## Hf2TiCN2 (P3m1, no. 156)
r2SCAN meta-GGA results
lattice parameter a: 3.174 angstrom
lattice parameter c: 7.695 angstrom

## W2STe3 (P3m1), I substituting for S, 1 in 4
rev-vdW-DF2 results
lattice parameter a: 3.465 angstrom
lattice parameter c: 13.89 angstrom
average of the 3 shortest interatomic distances from the doping site: 2.790 angstrom
change in average atomic volume: 3.179 %

## ZrAgCu4 (F-43m, no. 216)
DFT (PBEsol) results
lattice parameter a: 6.905 angstrom
lab value: a = 6.96 Å (polycrystal, X-ray powder diffraction)

## AlIn2Ga2P5 (I-4m2)
DFT (PBE) results
lattice parameter a: 4.012 angstrom
lattice parameter c: 28.57 angstrom

## SnSi5C6 (P3m1, no. 156)
DFT (PBE) results
lattice parameter a: 3.181 angstrom
lattice parameter c: 15.70 angstrom

## NaLiCl2 (R-3m)
DFT (PBEsol) results
lattice parameter a: 3.758 angstrom
lattice parameter c: 18.66 angstrom
ρ_calc: 2.201 g/cc
average nearest-neighbor distance ⟨dNN⟩: 2.631 angstrom
shortest interatomic distance d_min: 2.590 angstrom

## ZnSnO3 (R32), Bi substituting for Sn, 1 in 8
DFT (PBEsol) results
lattice parameter a: 5.309 angstrom
lattice parameter c: 14.28 angstrom
average of the 6 shortest interatomic distances from the doping site: 2.236 angstrom
change in average atomic volume: 1.621 %

## In4AsP3 (P-43m, no. 215), Ge_P defect, sublattice concentration 1/12
DFT (PBE) results
lattice parameter a: 6.017 angstrom
average of the 4 shortest interatomic distances from the doping site: 2.621 angstrom
change in average atomic volume: 0.784 %

## C15b MgCu4Sn, In_Mg defect, sublattice concentration 1/4
r2SCAN meta-GGA results
lattice parameter a: 7.018 angstrom
average of the 16 shortest interatomic distances from the doping site: 2.966 angstrom
change in average atomic volume: 1.208 %

## Ge4Si (C2/m), As substituting for Si, 16.7% As
r2SCAN meta-GGA results
lattice parameter a: 13.23 angstrom
lattice constant b: 4.000 angstrom
lattice parameter c: 9.768 angstrom
average of the 4 shortest interatomic distances from the doping site: 2.502 angstrom
change in average atomic volume: 1.277 %

## Ag3Cu5O4 (Cm, no. 8), Pb_Cu defect (site 1 of 4), x_Pb = 20%
DFT (PBEsol) results
remark: doubtful
lattice parameter a: 6.187 angstrom
lattice constant b: 5.843 angstrom

## SiGe (R3m)
DFT (PBE) results
lattice parameter a: 7.933 angstrom
lattice parameter c: 9.725 angstrom
ρ_calc: 3.787 g/cc
average nearest-neighbor distance ⟨dNN⟩: 2.410 angstrom
shortest distance between non-H atoms: 2.389 angstrom